Ga₂In₂AlN₅ (#166), fixed Sc₂In₂AlN₅ cell
functional: HSE06 hybrid DFT
calculated band gap: 1.75 eV

Ga₄NP₂As (#121), +1.8% [110]/[001] shear strain
functional: r2SCAN meta-GGA
remark: without LO-TO splitting
top optical phonon: 547 cm⁻¹

Sc3Co2Ga (P4/mmm), -3.6% uniaxial strain along [001], other dimensions held
functional: r2SCAN meta-GGA
mean distance to the nearest neighbour: 2.715 Å
shortest distance from Ga to its first shell of neighbours: 2.849 Å
longest distance from Ga to its first shell of neighbours: 3.197 Å

Fr₂CsH₃ (#139)
functional: DFT (PBEsol)
calculated band gap: 1.74 eV

TlHfS2Cl (P21/m), +1.5% uniaxial strain along [010]
functional: r2SCAN meta-GGA
volume: 26.8 Å³ per atom

Y₂CrN (#12)
functional: DFT-LDA
net moment: 0.85 μB per atom

ScInAl₂N₄ (#166)
functional: DFT (PBEsol)
energy of formation: -1.08 eV per atom

Cu₂Al₇ (#162)
functional: DFT (PBEsol)
remark: doubtful
resistivity at 300 K: 5.9 μΩ cm

Ga3BP3As (Amm2)
functional: DFT (PBEsol)
lowest optical phonon at the zone centre (negative if imaginary): 76.21 cm⁻¹

FeMn₄ (#87)
functional: HISS
remark: not the ground state; doubtful
volume: 10.4 Å³ per atom

ordered InSb₀.₇₅P₀.₂₅ (#8)
functional: DFT (PBEsol)
lowest optical phonon at the zone centre (negative if imaginary): 26.80 cm⁻¹

V₂Pt₃Zn (#123)
functional: r2SCAN meta-GGA
volume: 14.1 Å³ per atom

LiAg₂SbS₄ (#82), -0.5% uniaxial strain parallel to [110]
functional: PET-OMat-S (machine-learned potential)
remark: without LO-TO splitting
top optical phonon: 342 cm⁻¹

Cr3Si-type Nb₃Sb
functional: DFT-LDA
volume: 17.6 Å³ per atom
measured: volume = 18.24 Å³/atom (diffraction)

Ti2SnC (R3m)
functional: r2SCAN meta-GGA
density: 6.304 g/cm³
mean distance to the nearest neighbour: 2.339 Å
lattice constant a: 3.150 Å
lattice constant c: 20.83 Å
mean distance from the Sn site to its 13 nearest neighbours: 3.096 Å
measured: Ti2SnC (211 MAX phase, P63/mmc): density = 6.36 g/cm³ (theoretical density from lattice parameters)

Ca2CdSO6 (R-3)
functional: DFT (PBEsol)
energy of formation: -1.90 eV per atom

CaCd₂Sb₂ (#12)
functional: DFT (PBEsol)
elastic Debye temperature: 199.5 K

MgHgZn₂Te₄ (#156)
functional: DFT (PBEsol)
remark: without LO-TO splitting
top optical phonon: 273 cm⁻¹

Mg4SnC2Sb (P-6m2)
functional: HSE06 hybrid DFT
energy of formation: 0.40 eV per atom

Hf₂ZrSeTe₅ (#156), P = 4 GPa
functional: rVV10
calculated band gap: 0.00 eV

KCaI₂Br (#1), +3% (001) biaxial strain, out-of-plane dimension fixed
functional: r2SCAN meta-GGA
calculated smallest direct gap: 4.639 eV

GeSi10C (P3m1), -1% biaxial strain in the (0001) plane
functional: r2SCAN meta-GGA
energy relative to the unstrained cell: 2.699 meV/atom
mean in-plane stress, positive in tension: -2.339 GPa

MgAl₂Se₄ (#82)
functional: HSE06 hybrid DFT
lowest optical phonon at the zone centre (negative if imaginary): 83.27 cm⁻¹

Cd3STe2 (Imm2), -1% biaxial strain in the (001) plane
functional: Stillinger-Weber (force field)
remark: without LO-TO splitting
top optical phonon: 352 cm⁻¹

K₄AuHCl₂ (#10)
functional: MACE-MPA-0 (machine-learned potential)
bulk modulus: 15 GPa

MnGa₄ (#229), (111) biaxial strain, ε = +2%
functional: PBEsol+DMFT
largest lasting moment of a d shell in the paramagnet: 0.745 μB
largest instantaneous moment of a d shell: 2.052 μB
mass enhancement of the quasiparticles: 1.765

SnPbAuCl₇ (#1)
functional: DFT (PBEsol)
shear modulus (Hill average): 7.73 GPa
Young's modulus (Hill average): 19.49 GPa
Poisson's ratio (Hill average): 0.261
longitudinal speed of sound in a polycrystal: 2.255 km/s
transverse speed of sound in a polycrystal: 1.283 km/s

SrMgS2O8 (R-3)
functional: r2SCAN meta-GGA
lowest optical phonon at the zone centre (negative if imaginary): 102.6 cm⁻¹

Mg4ZnTe5 (I-4m2)
functional: DFT (PBEsol)
mean electron mass: 0.16 electron masses

ScIn₃GaN₅ (#160), (0001) biaxial strain, ε = -0.75%
functional: PET-MAD-S 1.6+D3(BJ) (machine-learned potential)
lowest optical phonon at the zone centre (negative if imaginary): 50.68 cm⁻¹

chalcopyrite silver indium selenide (#122)
functional: DFT (PBEsol)
lowest optical phonon at the zone centre (negative if imaginary): 25.91 cm⁻¹
lattice thermal conductivity across the c axis at 300 K: 1.431 W/(m K)
mean lattice thermal conductivity at 300 K with a single isotope of each element: 1.397 W/(m K)
measured: thermal conductivity = 3 W/(m K) (298 K)

Sc₂InGaN₄ (#65)
functional: RPA@r²SCAN
energy of formation: -0.99 eV per atom